Calculated properties

Formula & Space group & System & experimental value & Method & Remark & Result \\
\hline
Co1 Ir2 Ni1 Si4 & Pm, no. 6 & biaxially strained by -1.5% in the (001) plane & - & MS2 & - & mean density of states in a window of roughly ±0.2 eV centred on EF 0.281 states/eV per atom \\
LaCuOSe & P4/nmm & - & volume = 18.19 Å³/atom (diffraction) & PBE+D3(BJ) & - & average volume per atom 17.9 A^3/atom \\
Ge1 In2 Mg1 O6 & P-6m2, no. 187 & - & - & MACE-MPA-0 (machine-learned potential) & - & average volume per atom 12.3 A^3/atom \\
ordered AlP0.5Sb0.5 & P-4m2, no. 115 & - & - & PBEsol & - & formation enthalpy -0.27 eV atom⁻¹ \\
Hf2 Se4 Te2 Zr1 & C2/m, no. 12 & biaxially strained by +4.5% in the (100) plane & - & rVV10 & - & E_strained − E_unstrained 21.45 meV atom⁻¹; mean in-plane stress σ∥ (positive = tensile) 2.537 GPa \\
Hf2 Se8 Ti1 Zr1 & I-42m, no. 121 & - & - & PBEsol & - & calculated density 6.807 g/cm^3; mean nearest-neighbour (NN) spacing 2.555 Å; unit-cell edge length a 6.420 Å; c 13.35 Å; d_avg (Se site to first-shell neighbours) 2.614 Å \\
La1 Na1 O6 Pb2 & I-42m, no. 121 & - & - & rev-vdW-DF2 & doubtful: it includes the strain energy of another functional's geometry & formation enthalpy -1.73 eV atom⁻¹ \\
Co1 Ni3 O4 & Cmmm, no. 65 & uniaxial strain ε = +3% along [001] & - & AM05 & - & mean density of states in a window of roughly ±0.2 eV centred on EF 1.468 states/eV per atom; spin polarization near the Fermi level -53.88 %; maximum site-projected spin moment 2.476 μB \\
ordered Sn0.25Si0.25Ge0.5 & Pmm2, no. 25 & - & - & GFN1-xTB (tight binding) & - & average volume per atom 25.6 A^3/atom \\
Ge1 Si3 Sn2 & I-4m2, no. 119 & 2 GPa & - & PBE & without LO-TO splitting & highest phonon wavenumber at q = 0 (without LO–TO splitting) 368 cm^-1 \\
Cu1 O2 Sn1 & - & two-dimensional crystal, uniaxially strained in-plane by +2.4%, normal to a shortest lattice vector, remaining dimensions unchanged & - & PBE & - & calculated band gap 0.00 eV \\
Heusler FeCo2In & Fm-3m & at 6 GPa & FeCo2In (Fm-3m) at ambient pressure: volume = 11.67 Å³/atom (diffraction) & PET-OMat-S (machine-learned potential) & - & average volume per atom 12.9 A^3/atom \\
C2 Ta1 Ti1 & Fd-3m, no. 227 & - & - & PET-OMat-S (machine-learned potential) & - & total energy with respect to the R-3m-ordered phase 0.196 meV atom⁻¹ \\
hafnium germanate & P-4m2, no. 115 & lattice fixed to that of HfSnO4 & - & PBE & without LO-TO splitting & highest phonon wavenumber at q = 0 (without LO–TO splitting) 625 cm^-1 \\
KI & Fm-3m & - & band gap = 6.3 eV (rocksalt, 80 K, direct, Γ15(3/2)-Γ1 interband threshold, optical absorption) & GW (G₀W₀@LDA) & - & calculated smallest valence-to-conduction band gap at the same k-point 6.042 eV \\
B2 N1 Sb1 & P-6m2, no. 187 & - & - & SCAN & doubtful: it includes the strain energy of another functional's geometry & formation enthalpy 1.66 eV atom⁻¹ \\
ordered W0.5Mo0.5S2 & - & two-dimensional crystal, in-plane εxx = εyy = -0.75% & - & GFN1-xTB (tight binding) & - & average electron effective mass 0.52 m0 \\
C1 Nb1 Ta1 & P3m1, no. 156 & - & - & revTPSS & - & calculated band gap 0.00 eV \\
K4 P2 Zn1 & C222_1, no. 20 & biaxially strained by +1.5% in the (001) plane & - & r2SCAN & - & average electron effective mass 0.27 m0 \\
Ca2 O6 Ti1 Zr1 & Amm2, no. 38 & lattice fixed to that of Pb2ZrTiO6 & - & PBEsol & - & mean nearest-neighbour (NN) spacing 1.993 Å; mean distance d_avg of the 5 nearest atoms from the Ca site 2.484 Å \\
Ge1 O6 Si1 Sn1 & P2, no. 3 & - & - & PBEsol & doubtful: it includes the strain energy of another functional's geometry & formation enthalpy -1.75 eV atom⁻¹ \\
rutile (titanium(IV) oxide) & - & - & shear modulus = 111.5 GPa (polycrystal, 298 K, density 4250 kg/m3, read from graph), Young's modulus = 283 GPa (rutile, ceramic), C11 = 268 GPa (single crystal, 300 K), C12 = 177 GPa, C13 = 146 GPa (rutile, 298 K) & PBE & - & G_Hill 109.1 GPa; Young's modulus (Voigt–Reuss–Hill average) 278.4 GPa; elastic constant C11 258.0 GPa; elastic constant C12 169.0 GPa; elastic constant C13 146.9 GPa \\
ordered Sn1.5Ge1.5N4 & R3, no. 146 & biaxially strained by +1.6% in the (0001) plane & - & PBE & - & average volume per atom 13.8 A^3/atom \\
Na2LiTlF6 & Fm-3m & - & - & PBE & - & average volume per atom 14.5 A^3/atom \\